Simulation summary

Ba2ScSbO6 (P4/mmm) (P4/mmm order with 33% unlike pairs) was studied in AM05 (remark: doubtful: it includes the strain energy of another functional's geometry), where its configurational energy (Fm$\bar{3}$m ordering taken as zero) equals 87.10 meV per atom.
Within PBE, MoK$_{2}$Cl$_{6}$ (Fm$\bar{3}$m, No. 225) is found to have a DOS within ~0.2 eV of E$_{F}$ of 0.564 states/eV per atom, a degree of spin polarisation around E$_{F}$ of 100 % and a highest spin magnetic moment among all atomic sites of 1.587 μ_B.
Within SevenNet-0 (machine-learned potential), TaSbO$_{5}$ (Pm, No. 6) (biaxially strained by -0.8% in the (100) plane) (remark: doubtful) is found to have an energy difference ΔE with respect to the unstrained lattice of 1.795 meV per atom and an average of the two in-plane principal stresses (tension taken as positive) of -2.324 GPa.
WMgO$_{4}$ (I4$_{1}$/amd, No. 141) was studied in PBEsol, where its average volume per atom equals 12.7 Å³/atom. In experiments on WMgO4 (P2/c), the volume is 10.98 Å³/atom (diffraction).
fluorite-type CoSi$_{2}$ (Fm$\bar{3}$m, No. 225) (-2.25% (110) biaxial strain, out-of-plane dimension fixed) was studied in vdW-DF2, where its DOS within ~0.2 eV of E$_{F}$ equals 0.364 states/eV per atom, its ⟨v$_{F}$⟩ equals 7.098 10⁵ m/s, its energy difference ΔE with respect to the unstrained lattice equals 15.03 meV per atom and its average of the two in-plane principal stresses (tension taken as positive) equals -8.273 GPa.
CaMnBi2 (P4/nmm) (+3% shear strain between [110] and [001]) was studied in MACE-MPA-0 (machine-learned potential) (remark: not the ground state), where its energy difference ΔE with respect to the unstrained lattice equals 1.532 meV per atom and its shearing stress (τ) equals 0.585 GPa.
Within r2SCAN, AsNbO4 (Cmmm) is found to have a CBM effective mass of 0.21 m_e.
Cd₄SSeTe₂ (P3m1, No. 156) (+1.5% biaxial strain in the (0001) plane) was studied in PBE (remark: doubtful: the gap is so narrow that the bands may be inverted), where its CBM effective mass equals 0.05 m_e.
A sheet of Pt2SSe3 (+1.2% biaxial strain in its plane) was studied in PBE (remark: doubtful), where its ionisation energy equals 5.95 eV.
Within r2SCAN, Ru$_{5}$Nb$_{2}$Ti$_{3}$ (P2/m, No. 10) (+1.6% axial strain in the [100] direction) is found to have an average volume per atom of 15.1 Å³/atom.
Zn$_{4}$MgO$_{5}$ (P3m1, No. 156) (+3% axial strain in the [1$\bar{1}$00] direction) was studied in PBEsol, where its harmonic mean of the directional hole effective masses equals 0.660 m_e, its energy difference ΔE with respect to the unstrained lattice equals 3.871 meV per atom and its uniaxial stress σ (positive in tension) equals 3.657 GPa.
GeBi2Sb2Te7 (P3m1) was studied in rev-vdW-DF2 (remark: doubtful: the gap is so narrow that the bands may be inverted), where its CBM effective mass equals 0.11 m_e.
MoWSSe3 (P3m1) (-3% uniaxial strain along [0001]) was studied in GLLB-SC, where its harmonic mean of the directional hole effective masses equals 0.787 m_e.
Within LDA, Sc2Se2Te (I-4m2) is found to have an average volume per atom of 27.2 Å³/atom.
Within GW (G0W0 from PBE), NaNbS3 (R3c) is found to have a calculated E$_{g}$ of 1.36 eV.
Within PBEsol, Zr$_{2}$PbSrO$_{6}$ (I$\bar{4}$2m, No. 121) (remark: doubtful) is found to have a harmonic mean of the directional hole effective masses of 1.652 m_e.